Q: What does r²SCAN-L give for Sc4PAs3 (space group Cmmm)?
A: The density of states within about 0.2 eV of the Fermi level is 0.114 states/eV per atom.

Q: What does r2SCAN meta-GGA give for GaAlNAs (space group P3m1, No. 156)?
A: The density of states within about 0.2 eV of the Fermi level is 0.114 states/eV per atom, the Drude plasma energy (mean over directions) is 2.243 eV, the Drude plasma energy (in the basal plane) is 2.433 eV, the Drude plasma energy (along c) is 1.803 eV, the resistivity times mean free path, ρλ (mean over directions) is 52.06 10⁻¹⁶ Ω m² and the resistivity times mean free path, ρλ (in the basal plane) is 41.53 10⁻¹⁶ Ω m².

Q: What does optB88-vdW give for C11b Cr2Al ((110)-plane biaxial strain: +0.8%)?
A: The density of states within about 0.2 eV of the Fermi level is 0.867 states/eV per atom, the mean Fermi velocity is 2.708 10⁵ m/s, the energy relative to the unstrained cell is 1.721 meV/atom and the mean in-plane stress, positive in tension is 2.826 GPa.

Task: estimate the DFT (PBEsol) result for Mg2NiZn3 (space group R-3m, No. 166).
Answer: density of states within about 0.2 eV of the Fermi level 0.312 states/eV per atom, shear modulus (Hill average) 62.26 GPa, Young's modulus (Hill average) 152.6 GPa, elastic constant C11 167.5 GPa, elastic constant C12 62.84 GPa and elastic constant C13 42.75 GPa

Q: What does DFT-LDA give for W2IrCo (space group P4/mmm) (on the lattice of W2IrRh)?
A: The density of states within about 0.2 eV of the Fermi level is 0.655 states/eV per atom and the mean Fermi velocity is 4.787 10⁵ m/s.

Q: What does DFT-LDA give for Sc2GaAl (space group Fm-3m, No. 225)?
A: The density of states within about 0.2 eV of the Fermi level is 0.411 states/eV per atom.

Task: estimate the optB86b-vdW result for Ba2Cu3S5 (space group Cmmm, No. 65).
Answer: density of states within about 0.2 eV of the Fermi level 0.329 states/eV per atom

Task: estimate the DFT (PBEsol) result for PdAuIn (space group Imma, No. 74).
Answer: density of states within about 0.2 eV of the Fermi level 0.252 states/eV per atom, shear modulus (Hill average) 42.55 GPa, Young's modulus (Hill average) 113.3 GPa, Poisson's ratio (Hill average) 0.332, longitudinal speed of sound in a polycrystal 3.853 km/s and transverse speed of sound in a polycrystal 1.933 km/s

Task: estimate the DFT (PBEsol) result for Si5CGe4 (space group R3m, No. 160) (-1% strain applied along the [0001] axis).
Answer: density of states within about 0.2 eV of the Fermi level 0.090 states/eV per atom, energy relative to the unstrained cell 1.138 meV/atom and uniaxial stress, positive in tension -1.941 GPa

Task: estimate the HSE06 hybrid DFT result for LaRuIrB2 (space group I-4m2, No. 119).
Answer: density of states within about 0.2 eV of the Fermi level 0.157 states/eV per atom, shear modulus (Hill average) 80.77 GPa, Young's modulus (Hill average) 201.7 GPa, elastic constant C11 352.6 GPa, elastic constant C12 95.11 GPa and elastic constant C13 46.73 GPa

Task: estimate the r2SCAN meta-GGA result for InPtPd2 (space group P4/mmm, No. 123).
Answer: density of states within about 0.2 eV of the Fermi level 0.722 states/eV per atom, mean Fermi velocity 3.951 10⁵ m/s, Drude plasma energy (mean over directions) 5.280 eV, Drude plasma energy (in the basal plane) 5.042 eV, Drude plasma energy (along c) 5.726 eV and resistivity times mean free path, ρλ (mean over directions) 10.32 10⁻¹⁶ Ω m²

Task: estimate the optB88-vdW result for tungsten (W) (space group Pm-3n, No. 223).
Answer: density of states within about 0.2 eV of the Fermi level 0.318 states/eV per atom

Task: estimate the r²SCAN+SOC result for LaPt5P (space group P4/mmm, No. 123).
Answer: density of states within about 0.2 eV of the Fermi level 0.343 states/eV per atom

Q: What does TM give for CaInN (space group P4/nmm, No. 129)?
A: The density of states within about 0.2 eV of the Fermi level is 0.126 states/eV per atom.

Task: estimate the HSE12 result for TbRu2B2 (space group I4/mmm, No. 139).
Answer: density of states within about 0.2 eV of the Fermi level 0.201 states/eV per atom, spin polarisation near the Fermi level 9.41 % and largest spin moment on one atom 6.051 μB

Q: What does PBEsol+SOC give for γ-titanium aluminide (space group P4/mmm, No. 123)?
A: The density of states within about 0.2 eV of the Fermi level is 1.281 states/eV per atom.

Q: What does DFT-LDA give for B2 TiRu (space group Pm-3m, No. 221) (-4.5% strain applied along the [111] axis)?
A: The density of states within about 0.2 eV of the Fermi level is 0.266 states/eV per atom, the mean Fermi velocity is 7.464 10⁵ m/s, the energy relative to the unstrained cell is 24.88 meV/atom and the uniaxial stress, positive in tension is -13.21 GPa.

Task: estimate the BEEF-vdW result for AlLa (space group Pm-3m, No. 221).
Answer: density of states within about 0.2 eV of the Fermi level 0.386 states/eV per atom, mean Fermi velocity 4.608 10⁵ m/s, Drude plasma energy (mean over directions) 3.056 eV and resistivity times mean free path, ρλ (mean over directions) 32.72 10⁻¹⁶ Ω m²

Q: What does HSE06 hybrid DFT give for CuMnAs (space group P4/nmm, No. 129) ((001)-plane biaxial strain: -1%) (remark: not the ground state; doubtful: it relaxed to a cell whose proportions differ from the given one's by over 8%)?
A: The density of states within about 0.2 eV of the Fermi level is 0.166 states/eV per atom, the spin polarisation near the Fermi level is -2.02 %, the largest spin moment on one atom is 4.536 μB, the energy relative to the unstrained cell is 1.291 meV/atom and the mean in-plane stress, positive in tension is -1.366 GPa.
Experimentally, CuMnAs (tetragonal Cu2Sb type, P4/nmm) has an ordered moment of 3.6 μB (film, for Mn, 300 K, neutron diffraction).

Q: What does AM05 give for Ta2GaB (space group R3m, No. 160)?
A: The density of states within about 0.2 eV of the Fermi level is 0.314 states/eV per atom and the mean Fermi velocity is 4.967 10⁵ m/s.

Q: What does DFT (PBEsol) give for V4GaGe (space group P4/mmm, No. 123)?
A: The density of states within about 0.2 eV of the Fermi level is 0.762 states/eV per atom, the shear modulus (Hill average) is 91.02 GPa, the Young's modulus (Hill average) is 234.3 GPa, the elastic constant C11 is 266.2 GPa, the elastic constant C12 is 164.8 GPa and the elastic constant C13 is 119.7 GPa.

Task: estimate the SOGGA result for Mg5TiAl2 (space group C222, No. 21).
Answer: density of states within about 0.2 eV of the Fermi level 0.711 states/eV per atom, spin polarisation near the Fermi level 15.07 % and largest spin moment on one atom 0.603 μB

Q: What does r2SCAN meta-GGA give for Nb2PdSi2 (space group Immm, No. 71) (uniaxial [100] strain of +1.5%, laterally clamped)?
A: The density of states within about 0.2 eV of the Fermi level is 0.305 states/eV per atom, the energy relative to the unstrained cell is 3.408 meV/atom and the uniaxial stress, positive in tension is 4.745 GPa.

Task: estimate the DFT-LDA result for WB2 (space group R-3m).
Answer: density of states within about 0.2 eV of the Fermi level 0.299 states/eV per atom

Task: estimate the LDA+SOC result for hcp ruthenium.
Answer: density of states within about 0.2 eV of the Fermi level 0.788 states/eV per atom and mean Fermi velocity 6.825 10⁵ m/s

Task: estimate the r2SCAN meta-GGA result for HfZr2 (space group I4/mmm, No. 139).
Answer: density of states within about 0.2 eV of the Fermi level 1.412 states/eV per atom, mean Fermi velocity 3.816 10⁵ m/s, Drude plasma energy (mean over directions) 5.714 eV, Drude plasma energy (in the basal plane) 5.998 eV, Drude plasma energy (along c) 5.097 eV and resistivity times mean free path, ρλ (mean over directions) 7.293 10⁻¹⁶ Ω m²

Task: estimate the vdW-DF3-opt2 result for BaPtGa2 (space group R-3m, No. 166).
Answer: density of states within about 0.2 eV of the Fermi level 0.811 states/eV per atom and mean Fermi velocity 4.461 10⁵ m/s

Task: estimate the DFT (PBEsol) result for Cu5InAl4 (space group P4/mmm, No. 123).
Answer: density of states within about 0.2 eV of the Fermi level 0.285 states/eV per atom

Q: What does SCAN give for CoRh2Ni (space group I-4m2, No. 119) (lattice parameters set to CoRh2Pt values)?
A: The density of states within about 0.2 eV of the Fermi level is 0.894 states/eV per atom, the mean Fermi velocity is 2.683 10⁵ m/s, the spin polarisation near the Fermi level is -41.44 % and the largest spin moment on one atom is 2.246 μB.

Task: estimate the HSE06 hybrid DFT result for PtZn3 (space group I4/mmm).
Answer: density of states within about 0.2 eV of the Fermi level 0.178 states/eV per atom and mean Fermi velocity 11.23 10⁵ m/s

Task: estimate the vdW-DF-C09 result for Y2RuNi3 (space group R-3m).
Answer: density of states within about 0.2 eV of the Fermi level 0.853 states/eV per atom

Task: estimate the DFT (PBEsol) result for orthorhombic platinum monogermanide ((100)-plane biaxial strain: -1.5%).
Answer: density of states within about 0.2 eV of the Fermi level 0.235 states/eV per atom, energy relative to the unstrained cell 4.588 meV/atom and mean in-plane stress, positive in tension -3.171 GPa